| Formula | Symmetry | lab value | Functional | Remark | Result |
|---|---|---|---|---|---|
| chalcopyrite LiGaTe2 | I-42d | - | hybrid DFT (HSE06) | - | E_form -0.8 eV/atom |
| GdIr2 | Fd-3m | volume = 17.93 Å³/atom (diffraction) | RPBE | - | volume per atom 19 Å³/atom |
| B20 cobalt monosilicide | - | formation enthalpy = -100.4 kJ/mol (298 K) | PBE+D3 | - | E_form -0.7 eV/atom |
| PrFe4P12 | Im-3 | - | DFT (LDA) | 4f moments left out | net magnetization 0.0 μB/atom |
| zircon-type lutetium vanadate | - | - | PBEsol, harmonic, on the crystal relaxed again in that | - | frequency of the highest optical mode at Γ with LO–TO splitting 955 cm⁻¹ |
| calciotantite (CaTa4O11) | - | - | r2SCAN+D3 | of the electrons alone, at long wavelengths | optical index n 2.18; optical anisotropy Δn 0.0586 |
| monoclinic nickel tungsten oxide | - | - | DFT-PBE | the highest polar mode's | zone-center TO phonon frequency 799 cm⁻¹ |
| Mn3B4 | Immm | a = 2.96, b = 3.032, c = 12.86 Å (diffraction, on the paper's own axes) | HSEsol | - | a-axis length 2.931 Å; length of lattice vector b 3.023 Å; unit cell dimension c 12.891 Å |
| CsBi3Se5 | Pnma | volume = 32.86 Å³/atom (293 K, diffraction) | LAK | - | volume per atom 35 Å³/atom |
| NaI | Fm-3m | formation enthalpy = -288 kJ/mol (298 K) | revPBE+D3 | - | E_form -1.3 eV/atom |
| 1T-platinum disulphide | P-3m1 | volume = 18.26 Å³/atom (diffraction) | r2SCAN0 | - | volume per atom 21 Å³/atom |
| Bi7O5F11 | C2 | band gap = 4.05 eV (UV-vis diffuse reflectance) | optB88-vdW | - | calculated band gap 3.9 eV |
| cementite (triiron carbide) | - | - | DFT (r2SCAN) | - | atomization energy per atom 5.25 eV/atom |
| Ti2GaN MAX phase | - | - | vdW-DF2 | - | volume per atom 14 Å³/atom |
| delta′-LiAl3 | Pm-3m | - | PBE0 | - | C33 151 GPa; C44 30.9 GPa; C66 30.9 GPa |
| TiOCl | Pmmn | - | DFT (r2SCAN) | - | C33 15.6 GPa; C44 6.0 GPa; C66 48.3 GPa |